Calculated properties

BaSrPb4Te6 (space group C2/m), -3.6% uniaxial strain along [010], other dimensions held by PBEsol → lowest optical phonon at the zone centre (negative if imaginary) 30.53 cm⁻¹
tetragonal ScNb2Mn3 (space group P4/mmm, #123) by r²SCAN → lowest optical phonon at the zone centre (negative if imaginary) 76.04 cm⁻¹
HfTi2S6 (space group P-31m), -1.5% biaxial strain in the (0001) plane by vdW-DF-cx → lowest optical phonon at the zone centre (negative if imaginary) 76.96 cm⁻¹
CaGaAlS4 (space group Cmcm) by r²SCAN → lowest optical phonon at the zone centre (negative if imaginary) 57.04 cm⁻¹, mean lattice thermal conductivity at 300 K 8.332 W/(m K), mean lattice thermal conductivity at 300 K with a single isotope of each element 8.401 W/(m K)
orthorhombic TlGaAl3As5 (space group Imm2, #44) by r²SCAN → lowest optical phonon at the zone centre (negative if imaginary) 38.14 cm⁻¹
Nb4Co (space group I4/m), on the lattice of Nb4Rh by HSE06 → lowest optical phonon at the zone centre (negative if imaginary) 113.5 cm⁻¹
MoPt2Au2 (space group P-3m1) by HSE06 → lowest optical phonon at the zone centre (negative if imaginary) 31.88 cm⁻¹
Sr4GeTe5 (space group I4/mmm) by PBEsol → lowest optical phonon at the zone centre (negative if imaginary) -119.1 cm⁻¹
monoclinic CGeSi4 (space group Cm, #8) by PET-OMat-S (machine-learned potential) → lowest optical phonon at the zone centre (negative if imaginary) 124.6 cm⁻¹
In3GaN3Sb (space group Pmm2) by MACE-MPA-0 (machine-learned potential) → lowest optical phonon at the zone centre (negative if imaginary) 53.23 cm⁻¹
AgCuSn (space group P-6m2) by SevenNet-0 (machine-learned potential) → lowest optical phonon at the zone centre (negative if imaginary) 26.85 cm⁻¹
KAuSe2 (space group P4/mbm), -3% biaxial strain in the (100) plane, other dimensions held by PET-MAD-S 1.6 (machine-learned potential) → lowest optical phonon at the zone centre (negative if imaginary) 25.97 cm⁻¹
hexagonal Zr2Te (space group P6_3/mmc, #194) by HSE06 → lowest optical phonon at the zone centre (negative if imaginary) 73.91 cm⁻¹
orthorhombic MgRhZn (space group Imma, #74) by HSE06 → lowest optical phonon at the zone centre (negative if imaginary) 39.46 cm⁻¹
orthorhombic ZrGeO4 (space group Cmmm, #65) by PBEsol → lowest optical phonon at the zone centre (negative if imaginary) 122.9 cm⁻¹, mean electronic relative permittivity 4.936, long-wavelength refractive index (mean over directions) 2.222
cubic CuZnIn (space group F-43m, #216), with the lattice vectors of PtZnIn by HSE06 → lowest optical phonon at the zone centre (negative if imaginary) 101.7 cm⁻¹
WNb2 (space group P-1) by PBEsol → lowest optical phonon at the zone centre (negative if imaginary) 115.1 cm⁻¹
ZrPt5Sb (space group P4/mmm) by PET-MAD-S 1.6 (machine-learned potential) → lowest optical phonon at the zone centre (negative if imaginary) 75.76 cm⁻¹
orthorhombic Cu2SnSiO6 (space group Pmm2, #25), [100], [010] shear strain component = +1.5% by PET-OMat-S (machine-learned potential) (remark: not the ground state) → lowest optical phonon at the zone centre (negative if imaginary) 26.06 cm⁻¹
rhombohedral GeTe, -2.4% equibiaxial strain in (10-10) by PBEsol → lowest optical phonon at the zone centre (negative if imaginary) 82.81 cm⁻¹, mean lattice thermal conductivity at 300 K 4.725 W/(m K), mean lattice thermal conductivity at 300 K with a single isotope of each element 4.833 W/(m K) [experiment: unstrained GeTe (R3m): thermal conductivity 1.75 W/(m K) (polycrystal, 295 K, less the electrons' part, laser flash)]
Ni3B (space group R-3c), on the lattice of Ni3C by r²SCAN → lowest optical phonon at the zone centre (negative if imaginary) 60.90 cm⁻¹
monoclinic AlB3PAs3 (space group Pm, #6) by PET-OMat-S (machine-learned potential) → lowest optical phonon at the zone centre (negative if imaginary) 76.43 cm⁻¹
Mg5ZnTe6 (space group P-31m) by PBEsol+D3(BJ) → lowest optical phonon at the zone centre (negative if imaginary) 51.05 cm⁻¹
orthorhombic Ba4SiGeO8 (space group Pmn2_1, #31), under 4 GPa pressure by rigid-ion Morse (force field) → lowest optical phonon at the zone centre (negative if imaginary) -68.30 cm⁻¹
AlGaSnI6 (space group R3), +1% uniaxial strain along [1-100], other dimensions held by PET-OMat-S+D3(BJ) (machine-learned potential) → lowest optical phonon at the zone centre (negative if imaginary) 23.10 cm⁻¹
hexagonal Y2AuZnSi2 (space group P-6m2, #187) by HSE06 → lowest optical phonon at the zone centre (negative if imaginary) 77.29 cm⁻¹
hexagonal TiSi2C3 (space group P6_3mc, #186), +1% strain applied along the [0001] axis by PBEsol → lowest optical phonon at the zone centre (negative if imaginary) 46.61 cm⁻¹, mean lattice thermal conductivity at 300 K 115.5 W/(m K), lattice thermal conductivity across the c axis at 300 K 149.2 W/(m K), lattice thermal conductivity along the c axis at 300 K 48.25 W/(m K), mean lattice thermal conductivity at 300 K with a single isotope of each element 129.3 W/(m K)
TiSi3C4 (space group Pmm2), +1% biaxial strain in the (001) plane by PBEsol → lowest optical phonon at the zone centre (negative if imaginary) 195.4 cm⁻¹, mean electronic relative permittivity 10.30, long-wavelength refractive index (mean over directions) 3.210
Cu2InGaTe4 (space group I-4), +0.75% biaxial strain in the (110) plane by PBEsol → lowest optical phonon at the zone centre (negative if imaginary) 52.17 cm⁻¹
tetragonal Cu2InGaSe4 (space group I-4, #82), +2% strain applied along the [110] axis by GAM → lowest optical phonon at the zone centre (negative if imaginary) 56.34 cm⁻¹
monoclinic IrN2 (space group P2_1/c, #14), +1.5% strain applied along the [100] axis by LDA → lowest optical phonon at the zone centre (negative if imaginary) 179.2 cm⁻¹
tetragonal SrCaO2 (space group P4/mmm, #123), under 6 GPa pressure by PET-OMAD-S (machine-learned potential) → lowest optical phonon at the zone centre (negative if imaginary) 147.3 cm⁻¹, mean lattice thermal conductivity at 300 K 9.559 W/(m K), lattice thermal conductivity across the c axis at 300 K 10.29 W/(m K), lattice thermal conductivity along the c axis at 300 K 8.100 W/(m K), mean lattice thermal conductivity at 300 K with a single isotope of each element 9.643 W/(m K)